First-principles data

Experiment gives SiC (R3m) a formation enthalpy of -65.6 kJ/mol, or -0.34 eV/atom (15R, 298 K). When 15R-SiC (No. 160) is calculated with PBEsol (remark: doubtful: it includes the strain energy of another functional's geometry), the heat of formation is -0.27 eV per atom. As measured, CsCl (Fm-3m) has a volume of 43.24 Å³/atom (diffraction). We ran PBE on rock-salt CsCl (No. 225) and found that its atomic volume is 44.2 Å³/atom. We ran PBE on NaLaAsI (No. 123) and found that its atomic volume is 31.6 Å³/atom. When GeSi2C2Sn (No. 44) (pressure: 6 GPa) is calculated with PET-OMAD-S (machine-learned potential), the atomic volume is 14.4 Å³/atom. When Nb3V3Sn2 (No. 155) is calculated with MACE-MPA-0 (machine-learned potential), the atomic volume is 17.4 Å³/atom. When WMo3Ir2Pt2 (No. 25) (+3.6% [010] uniaxial strain, lateral dimensions fixed) is calculated with PBEsol, the average nearest-neighbor distance is 2.742 angstrom, the min. Mo–1NN distance is 2.741 angstrom and the first-shell Mo bond distance (max.) is 2.834 angstrom. We ran r2SCAN on Na3LiNb4O12 (No. 5) (biaxial ε_∥ = -0.75%, (001) plane) and found that its length of lattice vector a is 5.513 angstrom, its lattice parameter b is 8.952 angstrom, its c-axis lattice parameter is 10.79 angstrom, its density is 3.988 g/cm^3, its average nearest-neighbor distance is 1.970 angstrom and its min. O–1NN distance is 1.872 angstrom. When Pd3Li (No. 221) is calculated with PET-OMAD-S (machine-learned potential), the longitudinal wave speed c_L in a polycrystal is 4.708 km/s, the S-wave velocity of the polycrystalline material is 2.337 km/s and the elastic Debye temperature θ_D is 325.0 K. We ran PBE on MnPO4 (Cmcm) and found that its first-shell P bond distance (max.) is 1.569 angstrom. When TaTi3Si3Ge (No. 25) is calculated with r2SCAN, the mean density of states in a window of roughly ±0.2 eV centred on E_F is 0.533 states/eV per atom. We ran EAM (force field) on Fe3Ni2 (No. 123) and found that its atomic volume is 11.4 Å³/atom. When ScInN2 (Fd-3m) is calculated with PBE0+D3(BJ)-ATM (remark: doubtful: it includes the strain energy of another functional's geometry), the energy relative to the R-3m ordering is 3.004 meV per atom. When a 2D form of Cr2F3Cl3 (uniaxial ΔL/L_0 = +2.4% along the in-plane direction orthogonal to a shortest lattice vector) is calculated with PBE (remark: doubtful), the EA is 4.65 eV. We ran r2SCAN on a 2D form of W2SSe3 and found that its hole conductivity effective mass (directional harmonic mean) is 0.427 m_e. We ran MACE-MPA-0 (machine-learned potential) on WRu3O8 (Cmmm) and found that its atomic volume is 11.2 Å³/atom. We ran PBE on Mn6AuAlC2 (No. 123) and found that its density is 8.257 g/cm^3, its average nearest-neighbor distance is 2.086 angstrom, its length of lattice vector a is 3.848 angstrom, its c-axis lattice parameter is 7.845 angstrom and its mean Al-site bond distance (CN = 12) is 2.661 angstrom.